{"compound": "AgI", "space_group": "Fm-3m", "system": "(110) surface, 12.7 Å film", "method": "DFT (LDA)", "remark": "doubtful: it includes the strain energy of another functional's geometry", "surface energy [J m⁻²]": 0.47}
{"compound": "perovskite KZnF3", "space_group": "Pm-3m", "system": "neutral K vacancy, 35-atom cell", "method": "PBEsol0", "remark": "doubtful", "net spin magnetic moment per cell [μ_B]": 0.250, "max. atomic spin moment ms [μ_B]": 0.015}
{"compound": "Ba2TiSnO6", "space_group": "P4/mmm", "method": "DFT (r2SCAN)", "calculated band-gap energy [eV]": 2.97}
{"compound": "TaW3S7Se", "space_group": "P3m1", "system": "neutral S vacancy (site 2 of 7), 36-atom cell, from the pure elements", "method": "SevenNet-0 (machine-learned potential)", "remark": "doubtful: it includes the strain energy of another functional's geometry", "formation enthalpy [eV]": 2.78}
{"compound": "2H-MoTe2", "space_group": "P63/mmc", "method": "DFT (LDA)", "formation energy [eV per atom]": -0.32, "lab value": "MoTe2 (P21/m): formation enthalpy = -84 kJ/mol (powder, 298.15 K, quoted from O'Hare and Hope)"}
{"compound": "BaBiS₂F", "system": "freestanding sheet", "method": "DFT (r2SCAN)", "calculated band-gap energy [eV]": 1.27}
{"compound": "2H-SnS2", "space_group": "P-3m1", "system": "sheet, 4 layers", "method": "optB86b-vdW", "EA [eV]": 5.40, "lab value": "SnS2 (P-3m1): electron affinity = 4.16 eV (single crystal, 300 K, slight surface contamination, possible band bending, XPS and IPES)"}
{"compound": "SnGe3", "space_group": "R3m", "system": "(11-20) surface, 8.3 Å film, hydrogen-capped", "method": "DFT (PBEsol)", "γ (relative to bulk and molecular H₂) [J m⁻²]": 0.356}